First-principles data

Calculations on Rh2CdSn [Fm-3m] with vdW-DF2 yield a volume per atom of 18.6 Å3/atom. With PBE+D3(BJ), we obtain for WSSe [P-6m2] a volume per atom of 18.6 Å3/atom. Calculations on Ti3Hf3Al2C4 [P-3m1] with rev-vdW-DF2 yield a volume per atom of 14.0 Å3/atom. With PBEsol, we obtain for CdHgSTe [P3m1] (uniaxial strain ε = -1.2% along [0001]) a volume per atom of 29.3 Å3/atom. With rev-vdW-DF2, we obtain for Ge2Ga2Te5 [P-3m1] (+0.8% equibiaxial strain in (0001)) a volume per atom of 27.3 Å3/atom. Experimentally, Ti4FeS8 (C2/m) has a volume of 17.82 Å³/atom (diffraction). With CHGNet 0.3.0 (machine-learned potential), we obtain for Ti4FeS8 [C2/m] a volume per atom of 16.9 Å3/atom. Calculations on TaW2 [Fmmm] with MACE-MPA-0 (machine-learned potential) yield a volume per atom of 16.8 Å3/atom. With PBE+D3(BJ), we obtain for MoSeTe [P6_3mc] a volume per atom of 21.8 Å3/atom. In the lab, SrNbO3 (Pnma) shows a volume of 13.07 Å³/atom (diffraction). With PBE, we obtain for cubic perovskite SrNbO3 [Pm-3m] a volume per atom of 13.4 Å3/atom. In the lab, Ba3SrNb2O9 (P63/mmc) shows a volume of 16.33 Å³/atom (diffraction). Calculations on Ba3SrNb2O9 [P-3m1] with SevenNet-0 (machine-learned potential) yield a volume per atom of 16.4 Å3/atom. Experimentally, FeTe (P63/mmc) has a volume of 17.67 Å³/atom (diffraction). With r2SCAN+rVV10, we obtain for tetragonal FeTe [P4/nmm] (remark: doubtful: the cells may be in different spin or electronic states, so their differences needn't come from the stated change) a volume per atom of 22.3 Å3/atom. Calculations on Ni2PtPd [I4/mmm] with PBE yield a volume per atom of 13.3 Å3/atom. With r2SCAN, we obtain for ordered W0.5Mo0.5Al5 [P312] (pressure: 16 GPa) a volume per atom of 13.7 Å3/atom. Calculations on Zr2TiPtSi4 [Pm] (-1% equibiaxial strain in (100)) with CHGNet 0.3.0 (machine-learned potential) yield a volume per atom of 16.4 Å3/atom. Calculations on Cd2AlO4 [Fd-3m] with PET-OMat-S (machine-learned potential) yield a volume per atom of 12.9 Å3/atom. With PBE, we obtain for InGaAl2S6 [Cm] a volume per atom of 25.1 Å3/atom.